At the DFT-HSE06 level, MgZn5S4Se2 [P3m1] (1 GPa) shows a calculated lowest direct bandgap of 2.767 eV and a hole effective mass m_h* harmonically averaged over directions of 0.461 m₀.
At the DFT-PBEsol level, Cd4SSe2Te [P-4m2] (ε_[001] = -0.5%, uniaxial) shows a calculated lowest direct bandgap of 0.434 eV.
At the HSE06@PBE level, ZnGaAlS4 [I-4] shows a calculated lowest direct bandgap of 4.004 eV.
At the vdW-DF3-opt2 level, CdZnTe2 [Pna2_1] shows a calculated lowest direct bandgap of 0.787 eV.
At the DFT-HSE06 level, t-lanthanum niobate shows a calculated lowest direct bandgap of 5.948 eV. In the lab, LaNbO4 (C2/c) shows an optical gap of 4.35 eV (from a fit that allows for excitons, at an unstated temperature, by diffuse reflectance, on a powder).
According to r2SCAN0, Sr2CaGa2P4 [P1] (ε_[100] = +1.5%, uniaxial) has a calculated lowest direct bandgap of 2.761 eV.
According to WC, SnGe2SiSe8 [P-4] ((100)-plane biaxial strain: +1%, cell clamped out of plane) has a calculated lowest direct bandgap of 1.770 eV.
At the GW (G0W0 from r2SCAN) level, sulfur dioxide (SO2) [Aea2] shows a calculated lowest direct bandgap of 7.659 eV.
At the HSE06+D3(BJ) level, SiSSe [P2] (cell parameters taken from GeSSe) shows a calculated lowest direct bandgap of 1.625 eV.
At the DFT-HSE06 level, KBa2O6Cl [R-3m] shows a calculated lowest direct bandgap of 3.963 eV and a median energy of optical transitions of 12.30 eV.
According to TASK, disodium cyanamide (Na2CN2) [C2/m] has a calculated lowest direct bandgap of 5.878 eV.
According to N12, cesium lead bromide (CsPbBr3) [Cmcm] has a calculated lowest direct bandgap of 2.943 eV.
According to optB88-vdW, montroydite (mercuric oxide) (ε_[010] = -2.4%, uniaxial) has a calculated lowest direct bandgap of 1.432 eV.
According to r2SCANh, BiF3 [P63/mmc] (at 7.5 GPa) has a calculated lowest direct bandgap of 6.913 eV and a median energy of optical transitions of 9.505 eV.
According to HSE06@PBE, calcite-type indium borate [R-3c] (ε_[1-100] = -2%, uniaxial) has a calculated lowest direct bandgap of 5.174 eV.
At the DFT-r2SCAN level, InAl5P3Sb3 [P3m1] (under biaxial strain of -0.8% in the (0001) plane) (remark: doubtful: the gap is so narrow that the bands may be crossed or inverted) shows a calculated lowest direct bandgap of 0.109 eV.
At the DFT-r2SCAN level, NaGaTe2 [P-4m2] ((001)-plane biaxial strain: +1%, cell clamped out of plane) shows a calculated lowest direct bandgap of 0.730 eV.
According to HSEsol, β-bismuth oxide (under biaxial strain of +1% in the (001) plane) has a calculated lowest direct bandgap of 2.576 eV. As measured, unstrained Bi2O3 (β, tetragonal, P-421c) has a band gap of 2.58 eV.
At the PBEsol0 level, InAl5PSb5 [P3m1] shows a calculated lowest direct bandgap of 1.107 eV.
At the MN12-SX level, 1T-hafnium diselenide [P-3m1] (ε_[0001] = -1.5%, uniaxial) shows a calculated lowest direct bandgap of 2.295 eV and a hole effective mass m_h* harmonically averaged over directions of 0.347 m₀. In experiments on unstrained HfSe2 (1T, P-3m1), the smallest direct gap is 2.02 eV (reflectivity).
At the B1WC level, PbCu2SiTe4 [I222] (on the lattice of BaCu2SiTe4) shows a calculated lowest direct bandgap of 1.263 eV and a median energy of optical transitions of 3.832 eV.
At the CAM-B3LYP level, Sr2ScO3F [P4/nmm] shows a calculated lowest direct bandgap of 8.494 eV.
According to DFT-HSE06, Al4SnGeTe2 [I-4] (ε_[110] = -2.4%, uniaxial) has a calculated lowest direct bandgap of 1.383 eV, an E_strained − E_unstrained of 4.205 meV per atom and a uniaxial stress (+ tensile, − compressive) of -2.004 GPa.
At the HSE06+D3(BJ) level, C10H6Br6N2O2 [P-1] shows a calculated lowest direct bandgap of 3.111 eV.
According to DFT-r2SCAN, Ca4P2BrCl [I-4] has a calculated lowest direct bandgap of 1.956 eV.
At the DFT-HSE06 level, Cu4In4Se7S [Imm2] (ε_[010] = -1.2%, uniaxial) shows a calculated lowest direct bandgap of 0.762 eV.
At the DD-RSH-CAM level, C6H18B3Cl6N3Ge3 [R3c] (cell parameters taken from C6H18B3Cl6N3Si3) shows a calculated lowest direct bandgap of 8.260 eV.
At the DD-r2SCANH level, BeZn4Se5 [I-4] (cell parameters taken from BeCd4Se5) shows a calculated lowest direct bandgap of 2.180 eV.
According to RS-DDH, Cs4In4As3P [P1] has a calculated lowest direct bandgap of 1.518 eV.
At the sX-LDA level, chalcopyrite CdSiAs2 [I-42d] shows a calculated lowest direct bandgap of 1.130 eV. Experimentally, CdSiAs2 (I-42d) has a band gap of 1.6 eV (chalcopyrite, 298 K).
According to GLLB-SC, carbon dioxide (CO2) [P4_2/mnm] (4 GPa) has a calculated lowest direct bandgap of 11.10 eV.
According to BLYP, Sr3VN3 [Cmcm] has a calculated lowest direct bandgap of 1.226 eV.